DFT (LDA) predicts that SbVCl4I4 (Pmmm) has a magnetic moment of 0.08 μB per atom.
DFT (PBEsol) gives VTaS5 (Pm) a magnetic moment of 0.00 μB per atom.
DFT (LDA) gives TiCo6SiGe5 (P6mm) (+1.5% uniaxial strain along [0001]) a magnetic moment of 0.00 μB per atom.
PBEsol+U gives BiMn2Cl (P3m1) a magnetic moment of 0.00 μB per atom.
rev-vdW-DF2 predicts that FeNbSe4 (P2/m) (at 3 GPa) has a magnetic moment of 0.11 μB per atom.
RPBE gives WMoCo6 (P-6m2) (-1% biaxial strain in the (0001) plane) a magnetic moment of 0.19 μB per atom.
hybrid DFT (HSE06) predicts that V2SrBaS6 (P-6m2) has a magnetic moment of 0.20 μB per atom.
DFT (r2SCAN) gives MnLaF6 (P42/mcm) a magnetic moment of 0.50 μB per atom.
DFT (r2SCAN) predicts that tetragonal RuSrO3 (I4/mcm) (+2.4% uniaxial strain along [100], other dimensions held) has a magnetic moment of 0.41 μB per atom. As measured, unstrained RuSrO3 (orthorhombic) has a saturation moment per atom of 0.28 μB (low temperature).
DFT (PBEsol) predicts that AlCuAgCo (I-4m2) has a magnetic moment of 0.00 μB per atom.
DFT (PBE) gives NbCoBa2O6 (P4/mmm) a magnetic moment of 0.30 μB per atom.
DFT (PBEsol) predicts that Al2YbGdO6 (P-3m1) (at 5 GPa) (remark: 4f moments left out) has a magnetic moment of 0.70 μB per atom.
DFT (PBEsol) predicts that CuRuLa2Sb4 (P-4m2) has a magnetic moment of 0.00 μB per atom.
DFT (r2SCAN) predicts that CoB2SnO6 (R-3) has a magnetic moment of 0.30 μB per atom. In experiments on CoB2SnO6 (R-3), the saturation moment per atom is 0.213 μB (powder, in a saturating field, 1.8 K, saturation magnetization in fields up to 14 T).
DFT (PBE) gives ZrMn4Si2 (P42/mnm) a magnetic moment of 0.00 μB per atom.
RPBE predicts that CsGaRe2O6 (P4/mmm) (+2.25% shear strain between [100] and [001]) has a magnetic moment of 0.03 μB per atom.
DFT (PBE) gives BiGaAu2Nd2 (P-6m2) a magnetic moment of 1.21 μB per atom.
DFT (PBEsol) gives SnNi2Mo (Fm-3m) a magnetic moment of 0.26 μB per atom.
PBE+U predicts that Gd3O4Br (Cmcm) has a magnetic moment of 0.00 μB per atom.
DFT (PBEsol) gives NiPtCo2 (C2/m) (+1.2% biaxial strain in the (001) plane) a magnetic moment of 1.10 μB per atom.
DFT (LDA) gives Ti3WO8 (C2/m) (-1% biaxial strain in the (001) plane) a magnetic moment of 0.00 μB per atom.
DFT (PBE) gives Ni2Co3Ge2Si3 (Cmmm) a magnetic moment of 0.14 μB per atom.
DFT (PBEsol) predicts that MoO2 (Fm-3m) has a magnetic moment of 0.67 μB per atom.
DFT (PBEsol) gives NbRuBa2O6 (P4/mmm) (-1.5% biaxial strain in the (110) plane) a magnetic moment of 0.10 μB per atom.
DFT (r2SCAN) gives CoMo (Pm-3m) (remark: not the ground state) a magnetic moment of 1.27 μB per atom.
hybrid DFT (HSE06) gives Fe3SSe2 (Cmcm) (on the lattice of Cu3SSe2) a magnetic moment of 1.73 μB per atom.
DFT (PBE) gives NiMn6Ge4 (R-3m) a magnetic moment of 1.30 μB per atom.
DFT (r2SCAN) gives FeZnLiF6 (P-31c) a magnetic moment of 0.00 μB per atom.
DFT (LDA) gives Mn5CdTe6 (C2/m) a magnetic moment of 1.59 μB per atom.
DFT (PBE) predicts that RhV4Zr9 (P63/mmc) has a magnetic moment of 0.00 μB per atom.
DFT (PBE) predicts that Ni9PtFe2 (P4/mmm) has a magnetic moment of 0.93 μB per atom.
hybrid DFT (HSE06) predicts that Gd2O3 (P6/mmm) has a magnetic moment of 2.80 μB per atom.